At the r²SCAN level, H_i in SnMg7Y2 in P4/mmm shows a binding energy of one added H atom of 0.94 eV, a volume that one added H atom takes up of -2.2 Å³ and a change of the cell's net moment with one H atom added of 1.42 μB. At the r²SCAN+rVV10 level, Bi14GeTcAs8S12 in P3m1 shows a net magnetic moment of 0.0 μB per atom. According to r²SCAN, Zn2NH2F3 in Pmn21 has a density of 3.73 g/cm³, an energy above competing phases of 16 meV/atom and a cohesive energy of 3.50 eV/atom. According to r²SCAN, W4Ba5O15 in P-3m1 has a bulk modulus of 139 GPa. At the r²SCAN level, NdNi4In in F-43m shows a formation energy of -0.3 eV per atom. According to r²SCAN+D4, HAsO3 in P-1 has a density of 4.44 g/cm³ and an energy above competing phases of 24 meV/atom. According to HSE06+D3, β-PbO in Pbcm has a computed band gap of 2.9 eV. When it is measured, the band gap is 2.67 eV (orthorhombic, 300 K, indirect). At the HSE06 level, Ge2Si in Imma shows a computed least direct gap of 1.53 eV and a computed band gap with spin-orbit coupling of 0.90 eV. According to r²SCAN, Na2Ho3Ir4Ge10 in P4/mbm has a shear modulus of 46 GPa and a Young's modulus of 122 GPa. According to RPBE, a (001) slab of Ag2Te2S in C2/m (remark: relaxed again to a c axis 28% longer than its try's) has an adsorption energy of H by RPBE of 0.11 eV, an adsorption energy of Cl by RPBE of 0.34 eV and an adsorption energy of H less that of Cl by RPBE of -0.23 eV. At the r²SCAN level, Cu2Sb-type AlMnGe shows a formation energy of -0.2 eV per atom. At the r²SCAN level, HgZn2Ge3I12 in Pm shows a formation energy of -0.4 eV per atom. At the r²SCAN level, Ni2AcAs2 in Imm2 shows a density of 8.64 g/cm³, a cohesive energy of 4.57 eV/atom and a states at Fermi level of 0.467 per eV per atom. According to r²SCAN, Co2Fe3Ca in P6/mmm has a computed band gap of 0.0 eV. At the PBEsol level, a (100) slab of MgGeO3 in C2/m shows an ionization potential of 7.9 eV. At the r²SCAN level, Ag7AuSi2O8 in P1 (remark: no self-trapped carrier was found) shows an electron self-trapping energy of 0.00 eV. At the HSE06 level, Lu2Se3 in P-1 shows a computed band gap of 2.4 eV. At the r²SCAN+U level, Ta4Al4NdCa7O24 in P1 (remark: 4f moments left out) shows a net magnetic moment of 0.0 μB per atom. At the r²SCAN level, Sn4Fe6Mo in I4/mmm shows a volume of 18 Å³ per atom. According to r²SCAN, Ca3Ba2C3P2 in Pnma has a net magnetic moment of 0.0 μB per atom. According to GW (G₀W₀@HSE06), InAs (start: HSE06) has a computed band gap of 0.6 eV. Experimentally, InAs (F-43m) has a band gap of 0.42 eV (zinc blende). According to G0W0 with spin-orbit coupling, zinc-blende GaP in F-43m has a computed band gap of 2.4 eV. Experimentally, GaP (F-43m) has a band gap of 2.24 eV (sphalerite, 298 K). According to r²SCAN, LuFe2P2 in I4/mmm has a net magnetic moment of 0.0 μB per atom. At the r²SCAN level, the (001) surface of BaSrSiO4 in Pnma shows a surface energy of 0.8 J/m².